DFT results

VMoO5F (P31m); r²SCAN+U; formation energy from the elements: -2.15 eV/atom
orthorhombic CoFeP$_2$ (Pmn2$_1$); r²SCAN; formation energy from the elements: -0.48 eV/atom
cubic Hf$_4$C$_3$N (Pm$\bar{3}$m); r²SCAN; formation energy from the elements: -1.35 eV/atom
orthorhombic Al$_4$CO$_4$ (aluminum tetraoxycarbide) (Cmc2$_1$); r²SCAN; formation energy from the elements: -2.51 eV/atom; vs expt.: formation enthalpy -2303 kJ/mol (powder, 298.15 K, vapour pressure measurements)
hexagonal Ta$_3$IrO$_9$ (P6$_3$); r²SCANh; formation energy from the elements: -2.62 eV/atom
tetragonal SnMgBa (P4/nmm); rev-vdW-DF2; formation energy from the elements: -0.64 eV/atom
trigonal Al$_{16}$Ba$_8$O$_{31}$ (P312); r²SCAN; formation energy from the elements: -3.27 eV/atom
rhombohedral Al$_9$Ga$_6$Mg$_3$Ho$_2$ (R$\bar{3}$m); r²SCAN; formation energy from the elements: -0.20 eV/atom
hexagonal PF$_3$ (phosphorus trifluoride) (P6$_3$mc); HSE06+D3; formation energy from the elements: -2.42 eV/atom
InAl4Bi2Sb3 (C2); HSE06+D3; formation energy from the elements: -0.07 eV/atom
monoclinic Ti$_2$TlKCs$_4$O$_7$ (P2$_1$); r²SCAN; formation energy from the elements: -2.29 eV/atom
Pt6Sn2B (Fm-3m); r²SCAN; formation energy from the elements: -0.24 eV/atom
Cs2HfLiNaO4 (P-1); HSE06; formation energy from the elements: -2.19 eV/atom
LuTiN2 (P4/nmm); r²SCAN+rVV10; formation energy from the elements: -1.97 eV/atom
trigonal Y$_3$C$_2$ (P$\bar{3}$m1); r²SCAN+D4; formation energy from the elements: -0.43 eV/atom
monoclinic Cu$_2$B$_2$TeSe$_3$ (P2$_1$); HSE06; formation energy from the elements: -0.15 eV/atom